Calculated properties

Crystal; Symmetry; System; Functional; Remark; Result; experiment
AlZn₂LiLa; Imm2, orthorhombic; -; DFT (LDA); -; density of electronic states g(E) within roughly 0.2 eV on either side of the Fermi level 0.814 states/eV per atom; -
MgHgS2; R3m; -; DFT-PBEsol; -; B_0 59 GPa; -
silicon diselenide; C222₁, orthorhombic; -; r2SCAN+D4; -; volume per atom 28.0 Å³ per atom; SiSe2 (Ibam): volume = 28.25 Å³/atom (diffraction)
ScKC₂O₆; R-3, rhombohedral; -; DFT-PBEsol; -; "lowest zone-center optical phonon frequency (negative if imaginary) 108.2 cm^-1; one-third of the trace of the high-frequency dielectric tensor 2.940; mean long-wavelength refractive index 1.715; double refraction (n_e − n_o) -0.290"; -
C5P4; R3c; -; PBEsol+D3(BJ); -; electron effective mass m* 2.42 m₀; -
GaTi₃C; Cmcm, orthorhombic; -2.4% uniaxial strain along [001]; DFT (r2SCAN); -; "cell length a 3.147 Å; length of lattice vector b 10.75 Å; cell parameter along the c axis 8.200 Å; ρ_calc 5.395 g/cc; average nearest-neighbor distance ⟨d_NN⟩ 2.220 Å; smallest first-neighbour distance of titanium 2.101 Å"; -
Mo₃NbTa; I4mm, tetragonal; -; DFT-PBEsol; doubtful; product of resistivity and electron mean free path along the c direction 9.029 10⁻¹⁶ Ω m²; -
AuRb₂H₅; I4mm, tetragonal; +1.2% biaxial strain in the (001) plane; DFT-PBEsol; -; lowest zone-center optical phonon frequency (negative if imaginary) 60.34 cm^-1; -
AlTi₂LaC; P4/mmm, tetragonal; -; DFT (r2SCAN); -; volume per atom 19.0 Å³ per atom; -
Pd₂RaBaO₆; P3m1, trigonal; -; MS1; -; volume per atom 15.7 Å³ per atom; -
Sn₂Sb₂Te₅; P-3m1, trigonal; -; DFT (LDA); -; "elastic tensor component C44 41.29 GPa; Poisson's ratio (Hill) 0.235"; -
In2Al2AsSb3; P3m1; -; LC-ωPBE; -; calculated energy gap 4.75 eV; -
ScGeTe₃; P-31m, trigonal; -; HSE06+D3(BJ); -; volume per atom 28.9 Å³ per atom; -
KRbTlI3; C2/c; -; SOGGA; -; calculated energy gap 3.17 eV; -
Cu₂TeBr₆; R-3, rhombohedral; -2.4% uniaxial strain along [1-100]; rVV10; -; lowest zone-center optical phonon frequency (negative if imaginary) 40.11 cm^-1; -
CdZn3Se2Te2; R3m; -; DFT (r2SCAN); -; calculated energy gap 0.46 eV; -
Mg3Zn4Se7; R3; -; hybrid DFT (HSE06); -; ΔH_f -1.10 eV per atom; -
GaInAg₂Ti₂; P-6m2, hexagonal; -; SCAN; -; calculated energy gap 0.00 eV; -
LaAuMn2; R3m; -; AM05; not the ground state; magnetization M 1.85 μB/atom; -
Heusler ScCu2In; Fm-3m; +2% biaxial strain in the (001) plane, other dimensions held; CHGNet 0.3.0 (machine-learned potential); without LO-TO splitting; highest-frequency Γ mode without LO–TO splitting 142 cm^-1; -
lithium orthoniobate; I4/mmm, tetragonal; -; DFT (r2SCAN); -; "cell length a 4.106 Å; cell parameter along the c axis 8.421 Å; ρ_calc 4.157 g/cc; average nearest-neighbor distance ⟨d_NN⟩ 2.002 Å; smallest first-neighbour distance of oxygen 1.911 Å; longest center-to-vertex distance in the O coordination polyhedron 2.300 Å"; -
CrVZr₂; R-3m, rhombohedral; on the lattice of Zr2VMo; DFT (r2SCAN); -; magnetization M 0.50 μB/atom; -
Mg2SiO4; P-3m1; -; r2SCAN+D4; -; "one-third of the trace of the high-frequency dielectric tensor 2.708; mean long-wavelength refractive index 1.646; double refraction (n_e − n_o) 0.025"; "Mg2SiO4 (forsterite, Pnma): size of the birefringence = 0.035 (at 589 nm, gamma minus alpha); Mg2SiO4 (olivine): refractive index = 1.651 (at 589 nm, mean index)"
MoZr₂TiN₄; P3m1, trigonal; on the lattice of TiNb2MoN4; DFT-PBEsol; -; "density of electronic states g(E) within roughly 0.2 eV on either side of the Fermi level 0.658 states/eV per atom; degree of spin polarisation around E_F 3.24 %; highest spin moment of any atom 0.166 μ_B"; -
NaICl₂; C2/c, monoclinic; -; DFT-PBEsol; -; "one-third of the trace of the high-frequency dielectric tensor 3.610; mean long-wavelength refractive index 1.900"; -
SrZrCu2Zn2; P-3m1; on the lattice of SrZrPt2Zn2; DFT-PBEsol; -; electrical resistivity at 300 K 33.4 micro-ohm cm; -
SnSi₃; C2/m, monoclinic; -; PET-OMat-S (machine-learned potential); -; "orientation-averaged phonon thermal conductivity at 300 K 27.99 W m-1 K-1; lattice thermal conductivity (κ_xx + κ_yy + κ_zz)/3 at 300 K with one isotope per element 30.11 W m-1 K-1"; -
CdLi₂SiSe₄; I-4, tetragonal; -; DFT-PBEsol; without LO-TO splitting; highest-frequency Γ mode without LO–TO splitting 407 cm^-1; -
Ge₂RuNbO₆; R3, rhombohedral; -; r2SCAN+rVV10; -; "ρ_calc 5.244 g/cc; average nearest-neighbor distance ⟨d_NN⟩ 1.922 Å; cell length a 4.892 Å; cell parameter along the c axis 19.95 Å; avg. NN distance at the Ru site (6 neighbors) 2.035 Å"; -
sodium gallate; R-3m, rhombohedral; +3% biaxial strain in the (0001) plane; vdW-DF3-opt2; -; volume per atom 10.9 Å³ per atom; unstrained NaGaO2 (Pna21): volume = 13.12 Å³/atom (diffraction)
HgBaSe₂; Amm2, orthorhombic; +1% uniaxial strain along [100]; PET-MAD-S 1.6 (machine-learned potential); -; "strain energy 0.451 meV atom⁻¹; axial stress under uniaxial loading (tensile positive) 0.458 GPa"; -
InCa₂NaBr₆; R3, rhombohedral; -; DFT (r2SCAN); -; volume per atom 33.4 Å³ per atom; -